Simulation summary

compound & space group & case & theory & remark & result & experimental value \\
\hline
6H-germanium carbide & - & neutral carbon-on-germanium antisite (site 1 of 3), 36-atom supercell & DFT (PBE) & - & mean outward shift of the defect site's first shell of neighbours -0.320 Å; largest shift of a host atom 0.322 Å & - \\
trigonal Ga5AlAs6 (gallium aluminum arsenide) & P3m1, #156 & germanium replacing gallium (site 1 of 5), 1 out of 15 & RPBE & doubtful: it includes the strain energy of another functional's geometry & substitution energy 1.1 eV & - \\
perovskite barium zirconium sulfide(100) & Pnma, #62 & 14.2 Å thick & HSE06@PBE & - & computed band gap 2.3 eV & bulk BaZrS3 (distorted perovskite, Pnma): band gap = 1.81 eV (ceramic, 300 K, photoluminescence) \\
rhombohedral MgGeSi2O6 & R3, #146 & atomically thin sheet, 1L & rev-vdW-DF2 & - & formation energy -2.4 eV per atom & - \\
NaCuSe & P4/nmm & (100) surface, 8.1 Å film & revPBE & doubtful: it includes the strain energy of another functional's geometry & surface energy 0.3 J/m² & - \\
trigonal AgCoNiAl3 intermetallic & P3m1, #156 & (11-20) surface, 4.2 Å thick & DFT (PBE) & - & mean distance to the nearest neighbour 2.485 Å; distance between the film's outermost nuclei 2.855 Å; shortest distance between two atoms 2.424 Å & - \\
trigonal ordered InSe0.5S0.5 & P-3m1, #164 & neutral selenium vacancy defect, 32-atom supercell & PBE+D3(BJ) & - & mean outward shift of the defect site's first shell of neighbours -0.270 Å; largest shift of a host atom 0.276 Å & - \\
triclinic Hf2SnSiO8 & P-1, #2 & - & r2SCAN meta-GGA & doubtful: it includes the strain energy of another functional's geometry & formation energy -3.0 eV per atom & - \\
cubic spinel germanium nitride & - & - & PET-MAD-S 1.6 (machine-learned potential) & - & volume 10 Å³ per atom & - \\
tetragonal ordered In0.2Ga0.8N & I-4, #82 & - & DFT-LDA & - & computed widest gap near the Fermi level 1.153 eV; computed gap between filled and empty levels 1.153 eV & In0.2Ga0.8N (alloy, P63mc): band gap = 2.66 eV (film, 45 nm, band-edge photoluminescence peak) \\
rhombohedral ScZnAlO4 (scandium zinc aluminum oxide) & R3m, #160 & (11-20) surface, 6.4 Å thick & DFT (PBE) & doubtful: it includes the strain energy of another functional's geometry & surface energy 1.2 J/m² & - \\
Sb2Se2Te & - & atomically thin sheet, +1.5% in-plane biaxial strain & PBE+D3(BJ) & doubtful & electron affinity 4.6 eV & - \\
trigonal ordered Sn0.5Si4.5C & P3, #143 & - & GFN1-xTB (tight binding) & - & shear modulus (Hill average) 53.03 GPa; Young's modulus (Hill average) 137.8 GPa; elastic constant C11 199.1 GPa; elastic constant C12 83.82 GPa; elastic constant C13 62.47 GPa; elastic constant C33 214.5 GPa & - \\
trigonal HfZrCN & P3m1, #156 & neutral hafnium vacancy defect, 36-atom supercell & DFT (PBEsol) & - & density of states within about 0.4 eV of the Fermi level 0.324 states/eV per atom & - \\
tetragonal TlInIBr & P4mm, #99 & - & MACE-MPA-0 (machine-learned potential) & - & volume 37 Å³ per atom & - \\
Mg2C2O3Se3 & C2 & F substituting for O (3-fold site), 1 in 9 & HSE06@PBE & - & computed gap between filled and empty levels 1.964 eV; net spin moment of the cell 1 μB; largest spin moment on one atom 0.267 μB & - \\